Computed values

Co2Ag3Ru in P2/m, #10
functional: DFT-PBEsol
net spin moment: 0.65 μ_B/atom

Na2CoGaO4 in C2/m, #12
functional: PET-OMat-S+D3(BJ) (machine-learned potential)
bulk modulus K: 130 GPa

Sc4N3F3 in C2, #5
functional: SevenNet-0 (machine-learned potential)
VRH shear modulus G: 45.03 GPa
E_Hill: 119.6 GPa
Poisson's ratio (Voigt–Reuss–Hill average): 0.328
longitudinal wave speed cL in a polycrystal: 7.034 km s⁻¹
polycrystalline transverse sound velocity: 3.555 km s⁻¹
θD^el: 504.7 K

C15 Mg2La in Fd-3m
functional: MS2
mean atomic volume: 27.7 Å^3/atom
measured: volume 28.27 Å³/atom (diffraction)

GeSi5C5Sn in Cm, #8
functional: DFT-r2SCAN
remark: doubtful
density of states within about 0.4 eV of the Fermi energy: 0.077 states/eV per atom

CoAl7 in Pmmm, #47
functional: MACE-MPA-0 (machine-learned potential)
bulk modulus K: 97 GPa

K2Si4O9 (potassium tetrasilicate) in P-1, #2, ε_[100] = -0.8%, uniaxial
functional: MACE-MPA-0 (machine-learned potential)
energy relative to the unstrained structure: 0.185 meV/atom
applied uniaxial stress (σ > 0 for tension): -0.457 GPa

Ba2TiSnO6 in P4/mmm, #123, +2.4% (001) biaxial strain, out-of-plane dimension fixed
functional: DFT-r2SCAN
theoretical band-gap energy: 2.48 eV

SnPt2S3Se3 in P3m1, #156
functional: PET-OMat-S+D3(BJ) (machine-learned potential)
remark: doubtful: it relaxed to a cell whose proportions differ from the given one's by over 8%; without LO-TO splitting
highest Γ-point phonon frequency: 321 cm^-1

h-boron nitride, ε_[1-100] = +1.6%, uniaxial
functional: DFT (LDA)
theoretical band-gap energy: 3.32 eV
measured: unstrained BN (hexagonal, P63/mmc): band gap 6.4 eV (approximate)

ordered ZnTe0.25Se0.5S0.25 in P-42m, #111
functional: DFT-PBEsol
θD^el: 272.6 K

HfSiO4 in F-43m
functional: DFT (LDA)
remark: doubtful
harmonic mean of the directional hole effective masses: 1.868 m_e

beta-silver aluminate, +2.4% (010) biaxial strain, out-of-plane dimension fixed
functional: LAK
theoretical band-gap energy: 1.46 eV
measured: unstrained AgAlO2 (orthorhombic β, Pna21): band gap 2.95 eV

ordered Ga0.5Al0.5P0.5Sb0.5 in R3m, #160
functional: PBE+D3
mean atomic volume: 25.1 Å^3/atom

As, sheet, +2% biaxial strain in its plane
functional: DFT-PBEsol
remark: doubtful
energy relative to the unstrained structure: 7.661 meV/atom

InHF2 in P4/mmm, #123, in the unit cell of ScHF2
functional: DFT-PBEsol
harmonic mean of the directional hole effective masses: 0.585 m_e

YSc6InN8 in Cmmm, #65, (001)-plane biaxial strain: +4.5%
functional: vdW-DF-cx
theoretical band-gap energy: 0.26 eV

BaSc2SnO6 in R32, #155
functional: rigid-ion Morse (force field)
wavenumber of the lowest-lying optical phonon at the Brillouin zone centre (negative if imaginary): -179.5 cm^-1

CdZn2S3 in P3m1, #156
functional: HSE06@PBE
theoretical band-gap energy: 2.38 eV

PdNiSi2 in Pmn21, #31
functional: MACE-MPA-0 (machine-learned potential)
VRH shear modulus G: 66.63 GPa
E_Hill: 175.4 GPa

BaAlSiH in P3m1, #156, (0001)-plane biaxial strain: +1%
functional: DFT-PBE
remark: doubtful
static dielectric constant ε0: 20.4

BiPb in R-3m, #166
functional: DFT-PBEsol
mean atomic volume: 32.7 Å^3/atom

Zr2CN in P4/mmm, #123, in the unit cell of Nb2CN
functional: revPBE
remark: doubtful
average Fermi velocity: 8.447 10⁵ m/s

Li2CdSnS4 in Pmn21, #31, (001)-plane biaxial strain: +1.2%
functional: PBE0@PBE
theoretical band-gap energy: 3.64 eV
measured: unstrained Li2CdSnS4 (orthorhombic, Pmn21): band gap 3.26 eV